1. CSi7 (Cm), -0.75% biaxial strain in the (001) plane: DFT (PBE) density of states within about 0.2 eV of the Fermi level 0.045 states/eV per atom
2. N1 P1 Zr2 (#166): rev-vdW-DF2 density of states within about 0.2 eV of the Fermi level 0.277 states/eV per atom, mean Fermi velocity 3.925 10⁵ m/s
3. Al2 Ga1 N4 Y1 (#111), +1% uniaxial deformation along [001]: DFT (PBEsol) hole mass (harmonic mean over directions) 1.504 m_e, energy relative to the unstrained cell 0.422 meV/atom, uniaxial stress, positive in tension 1.160 GPa
4. LiCaZn2 (F-43m): PW91 volume 19 Å³/atom
5. S1 Sb2 Te2, 2D slab, isotropic in-plane strain of +2.25%: DFT (PBEsol) (remark: doubtful: the k-points may have missed a band edge, or a crossing of bands) electron affinity 5.1 eV
6. GeSiO4 (P21): MACE-MPA-0 (machine-learned potential) volume 16 Å³/atom
7. InGa3O6 (Cm), -0.5% biaxial strain in the (010) plane: HSE06@PBE calculated smallest direct gap 3.539 eV; vs lab value: In0.5Ga1.5O3 (alloy, monoclinic beta-Ga2O3 type (dominant), C2/m): band gap = 4.55 eV (film)
8. Be2 Bi1 Br1 (#156): r²SCAN+D4 (remark: without LO-TO splitting) highest zone-center phonon frequency 525 cm-1
9. Al1 Ga1 In2 O6 (#8), uniaxially strained by +1.6% along [010], zero transverse strain: DFT (PBE) mean distance to the nearest neighbour 1.935 Å, shortest distance from O to its first shell of neighbours 1.807 Å, longest distance from O to its first shell of neighbours 2.227 Å
10. Au2 Cu1 Sn1 (#187): r2SCAN meta-GGA lattice constant a 3.822 Å, lattice constant c 6.274 Å, density 12.05 g/cm³, mean distance to the nearest neighbour 2.663 Å
11. cubic barium titanate (#221): LDA (VWN) calculated smallest direct gap 1.805 eV; vs lab value: band gap = 3.41 eV (thermal gap from high-temperature equilibrium conductivity (above 600 C), conductivity minimum vs PO2)
12. YInGa4Al2N8 (Pm), -2.4% uniaxial strain along [100]: DFT (PBE) mean electron effective mass 0.20 m_e
13. Ag1 Mo3 (#221): EAM (force field) longitudinal speed of sound in a polycrystal 4.811 km/s, transverse speed of sound in a polycrystal 2.252 km/s, elastic Debye temperature 290.6 K
14. Cd1 F1 H1 O1 (#186): HSE06@PBE calculated smallest direct gap 3.819 eV
15. C2 Ge1 Si2 Sn1 (#44), +1% uniaxial deformation along [010]: r2SCAN meta-GGA density of states within about 0.2 eV of the Fermi level 0.241 states/eV per atom
16. C1 Ge3 Pb1 Si3 (#160), under 6 GPa: DFT (PBEsol) volume 19 Å³/atom
17. As1 S3 Tl3 (#160): HSE06@PBE calculated smallest direct gap 1.281 eV
18. La2MnIrO6 (P21/c): PBE+U volume 13 Å³/atom
19. Cu1 O1 Sc1 Se1 (#25): MACE-MPA-0 (machine-learned potential) shear modulus (Hill average) 42.03 GPa, Young's modulus (Hill average) 107.8 GPa, Poisson's ratio (Hill average) 0.283, longitudinal speed of sound in a polycrystal 5.164 km/s, transverse speed of sound in a polycrystal 2.842 km/s, elastic Debye temperature 372.4 K
20. Ti2Ru4RhAl3 (P4mm): SCAN density of states within about 0.2 eV of the Fermi level 0.455 states/eV per atom
21. Mg4 S1 Se1 Te2 (#111), ε_biax = +0.5% in the (001) plane: DFT (PBEsol) energy relative to the unstrained cell 0.164 meV/atom, mean in-plane stress, positive in tension 0.183 GPa
22. Mn1 O3 Sb1 (#99): DFT-LDA largest spin moment on one atom 3.226 μB
23. wurtzite mercury telluride (#186), using the CdTe cell parameters: DFT (PBEsol) mean distance to the nearest neighbour 2.811 Å, mean distance from the Hg site to its 4 nearest neighbours 2.812 Å
24. Li1 Mo3 Te6 (#164): vdW-DF-C09 formation energy -0.1 eV/atom
25. Cd6 Se5 Te1 (#146): Stillinger-Weber (force field) volume 29 Å³/atom
26. Pb4MnS2Te3 (C2/m), +3% biaxial strain in the (001) plane, other dimensions held: DFT (PBE) largest spin moment on one atom 4.694 μB
27. S1 Se1 Te2 Zn4 (#160): MACE-MPA-0 (machine-learned potential) elastic constant C44 17.97 GPa, Poisson's ratio (Hill average) 0.308, longitudinal speed of sound in a polycrystal 3.853 km/s, transverse speed of sound in a polycrystal 2.030 km/s, elastic Debye temperature 228.3 K
28. Cr1 In3 Y8 (#186): DFT (PBE) lattice constant a 10.60 Å, lattice constant c 6.909 Å
29. Mo1 O6 W1 (#35), initial structure: Cmm2, variant 2: r2SCAN meta-GGA (remark: doubtful: a label or description may not fit the structure that was computed) energy relative to the Cmm2 (form 1) structure 0.000 meV/atom
30. CsCl-type rubidium chloride, ε_biax = +1% in the (110) plane: DFT (PBE) energy relative to the unstrained cell 0.596 meV/atom, mean in-plane stress, positive in tension 0.290 GPa
31. Ga1 In1 P1 Sb1 (#25), using the InGaPAs cell parameters: DFT (PBEsol) calculated band gap 0.0 eV
32. hafnium titanate (#4): DFT (PBE) calculated smallest direct gap 2.626 eV